Calculated properties

formula & space group & case & experimental value & functional & remark & result \\
\hline
cubic Ni$_{3}$AuS & Pm$\bar{3}$m, #221 & - & - & r2SCAN meta-GGA & doubtful & density of states within about 0.2 eV of the Fermi level 0.592 states/eV per atom \\
LaHg2Tl & Fm-3m & - & - & DFT-LDA & - & bulk modulus 67 GPa \\
tetragonal Ru$_{2}$Cu$_{7}$Al$_{3}$ & I$\bar{4}$m2, #119 & biaxial ε$_{∥}$ = +2%, (001) plane & - & r2SCAN meta-GGA & - & net moment 0.08 μB/atom \\
Hf2TiS4Se2 & Cm & +0.5% biaxial strain in the (001) plane & - & rev-vdW-DF2 & - & calculated band gap 0.19 eV \\
KNaBeGeCl6 & R3 & - & - & rSCAN & doubtful: it includes the strain energy of another functional's geometry & energy of formation -1.61 eV/atom \\
orthorhombic BaMg$_{5}$Hg$_{2}$ & Immm, #71 & - & - & DFT (PBEsol) & - & energy of formation -0.30 eV/atom \\
spinel Mg$_{2}$GeO$_{4}$ & - & at 10 gigapascals & Mg2GeO4 (Fd-3m) at ambient pressure: volume = 10.01 Å³/atom (diffraction) & DFT (PBEsol) & - & volume 9.6 Å³/atom \\
Heusler MnCo$_{2}$Si & Fm$\bar{3}$m, #225 & ε$_{biax}$ = +2% in the (111) plane, all other strains zero & unstrained MnCo2Si (Fm-3m): saturation moment per atom = 1.24 μB (bulk) & DFT-LDA & doubtful: the smearing may have much effect on the result & net moment 1.25 μB/atom \\
tetragonal PdNiSn & P4/nmm, #129 & - & - & HSE06 hybrid DFT & doubtful: the cell is unstable against strain in DFT & bulk modulus 145 GPa \\
Zr6C & P-31m & - & - & r2SCAN meta-GGA & - & density of states within about 0.2 eV of the Fermi level 0.771 states/eV per atom \\
monoclinic Sb$_{8}$Se$_{5}$STe$_{6}$ & Cm, #8 & -1.5% uniaxial strain parallel to [100] & - & MACE-MPA-0+D3(BJ) (machine-learned potential) & - & energy relative to the unstrained cell 0.547 meV/atom; uniaxial stress, positive in tension -0.414 GPa \\
tetragonal BaLi$_{2}$GeS$_{4}$ & P$\bar{4}$2c, #112 & - & - & DFT-LDA & doubtful: it includes the strain energy of another functional's geometry & energy of formation -1.21 eV/atom \\
cubic CaIn$_{5}$O$_{8}$ & F$\bar{4}$3m, #216 & - & - & HSE06 hybrid DFT & doubtful: it includes the strain energy of another functional's geometry & energy of formation -1.78 eV/atom \\
rhombohedral CdHg$_{3}$MgTe$_{5}$ & R3m, #160 & at 6 gigapascals & - & HSE06 hybrid DFT & - & calculated smallest direct gap 0.876 eV \\
orthorhombic Pb$_{2}$STe & Pmc2$_{1}$, #26 & - & - & SevenNet-l3i5 (machine-learned potential) & - & energy of formation -0.42 eV/atom \\
rhombohedral LuInSe$_{2}$ & R$\bar{3}$m, #166 & - & - & SevenNet-0 (machine-learned potential) & - & elastic constant C44 19.60 GPa; Poisson's ratio (Hill average) 0.280; longitudinal speed of sound in a polycrystal 3.303 km/s; transverse speed of sound in a polycrystal 1.826 km/s; elastic Debye temperature 199.4 K \\
Pb2SnTiO6 & Fm-3m & +0.75% biaxial strain in the (001) plane & - & SevenNet-l3i5 (machine-learned potential) & - & energy relative to the unstrained cell 1.257 meV/atom; mean in-plane stress, positive in tension 1.994 GPa \\
trigonal YTiTaO$_{6}$ & P$\bar{3}$1c, #163 & - & - & rSCAN & - & volume 12.4 Å³/atom \\
cubic CoCuAs & F$\bar{4}$3m, #216 & - & - & DFT-LDA & - & calculated band gap 0.00 eV \\
monoclinic CBr$_{4}$ & C2/c, #15 & at 8 gigapascals & - & r2SCAN+D3(BJ) & - & hole mass (harmonic mean over directions) 1.850 m_e \\
monoclinic CuScAlSe$_{2}$Te$_{2}$ & C2, #5 & - & - & PET-MAD-S 1.6 (machine-learned potential) & without LO-TO splitting & top optical phonon 349 cm-1 \\
hexagonal ZrV$_{2}$ & P6/mmm, #191 & - & - & HSE06 hybrid DFT & doubtful & mean Fermi velocity 3.434 10⁵ m/s \\
cubic Cd$_{6}$TiO$_{8}$ & Fm$\bar{3}$m, #225 & - & - & HSE06 hybrid DFT & - & energy of formation -1.47 eV/atom \\
tetragonal La$_{2}$CdZnBi$_{2}$O$_{2}$ & P$\bar{4}$m2, #115 & - & - & DFT (PBEsol) & without LO-TO splitting & top optical phonon 352 cm-1 \\